Calculated properties

Calculations on SbO2(OH)·H2O in P21 with r²SCAN+rVV10 yield a net magnetic moment μ of 0.0 μB/atom.
Calculations on NdTaO4 in P21/c with HSE06 yield a crystal density of 8.15 g/cc and a ΔE vs. competing phases of 15 meV/atom.
Calculations on AsPt4Si3 in P21 with PBEsol yield a net magnetic moment μ of 0.0 μB/atom.
Experiment gives AsNdOZn (P4/nmm) an optical gap of 1.9 eV (roughly, at an unstated temperature, by optical measurement). Calculations on AsNdOZn in P63mc with HSE06 (remark: 4f levels left out) yield a theoretical minimum direct energy gap of 1.80 eV and a theoretical electronic band gap Eg with SOC included of 1.71 eV.